First-principles data

formula, symmetry, case, measured, functional, remark, result
CsNaTe, P4/nmm, -, -, r2SCAN+rVV10, -, average volume per atom 39.5 A^3/atom
Mo2O5Cl2, C2/m, -, -, HSE06, -, calculated smallest direct gap 3.20 eV
Hf4MoC3N2, R-3m, (0001) surface, -, RPBE, -, RPBE ΔE_ads(*C) 2.31 eV
orthorhombic BiSbSe3, Pnma, interstitial H, -, "r2SCAN+rVV10, against HSE06's band edges", -, defect donor level below the conduction band edge 0.29 eV; acceptor level of interstitial hydrogen above the valence-band maximum 1.06 eV; depth ΔE of the deepest defect level from the closer of Ec and Ev 0.29 eV
"Si: silicon with 1 C, 1 O and 1 H added, in charge state −1, structure 85fb9e", -, -, -, our DFT code (PBEsol), -, energy relative to the starting structure -1.77 eV
Hf8Ni9Sn8O, Imm2, no spin, -, r²SCAN, -, average volume per atom 17.8 A^3/atom
"GaN: GaN with 2 N and 2 H added, in charge state +2, structure cbc3b8", -, -, -, our DFT code (PBEsol), -, energy relative to the starting structure 0.79 eV
scheelite-type caesium pertechnetate, I4_1/a, -, -, HSE06, -, calculated smallest direct gap 5.10 eV
lanthanum zinc titanate, Fm-3m, -, -, r²SCAN, -, mass density 6.66 g/cm^3; decomposition energy (negative if stable) 90 meV per atom; atomization energy per atom 6.29 eV atom⁻¹
PbGeS2, P-1, -, -, r2SCAN+rVV10, -, calculated band gap 1.21 eV
Ba3Sb2O3, P6_3mc, -, -, r²SCAN, -, mass density 5.39 g/cm^3; decomposition energy (negative if stable) 35 meV per atom; atomization energy per atom 4.55 eV atom⁻¹
(100) ordered Sn0.5Ge0.5S surface, P2_1/m, -, -, r2SCAN+rVV10, -, ionization energy calculated with the slab's functional 4.36 eV; electron affinity calculated with the slab's functional 3.49 eV
Fe2PdCuSb2, P4mm, -, -, r²SCAN, -, calculated band gap 0.00 eV
LaPdSbO6, P312, -, -, r2SCAN+rVV10, -, net magnetization 0.00 Bohr magnetons per atom
Y2O2Te, I4/mmm, "(001) surface, another cut", -, r2SCAN+rVV10, may be polar, specific surface energy 1.83 J/m2
zinc antimonate, P-31m, -, -, r²SCAN, -, net magnetization 0.00 Bohr magnetons per atom
ReO3-type aluminium trifluoride, -, -, "AlF3 (R-3c): formation enthalpy = -1510 kJ/mol (298 K, Kubaschewski thermochemical tables)", r2SCAN+rVV10, -, E_f -3.89 eV atom⁻¹
"1.15 µm of AlGaAs2, doped to 1e15 cm⁻³", -, -, -, VASP (mBJ), -, BV 47.2 V; electric field at αp = 10⁴ cm⁻¹ 0.456 MV/cm
CsCl-type CaPd, Pm-3m, (111) surface, -, r2SCAN+rVV10, -, specific surface energy 1.06 J/m2
TlPb2BrCl6, P2_1/c, -, -, r2SCAN+rVV10, -, mass density 5.54 g/cm^3; decomposition energy (negative if stable) 51 meV per atom; atomization energy per atom 2.95 eV atom⁻¹
Cs2SrTa2O7, I4/mmm, -, -, r²SCAN, -, net magnetization 0.00 Bohr magnetons per atom
Sr5La7Cu12O36, C2, -, -, r²SCAN, -, mass density 6.75 g/cm^3; decomposition energy (negative if stable) 38 meV per atom; atomization energy per atom 5.07 eV atom⁻¹; D(EF) 0.23 per eV per atom
10^18.5 cm⁻³ P-doped ZnTe from growth at 1000 °C and anion share 0.1, -, -, -, our DFT code (r2SCAN), -, log₁₀ of the free-hole density nh in cm⁻³ 18.40; decimal logarithm of the compensation charge density in cm⁻³ 13.57; log10 dopant solubility [cm^-3] 20.43; chemical-potential supersaturation -1.04 eV
(100) Ni2IrZn2 surface, C2/m, -, -, RPBE, -, RPBE ΔE_ads(*C) 2.19 eV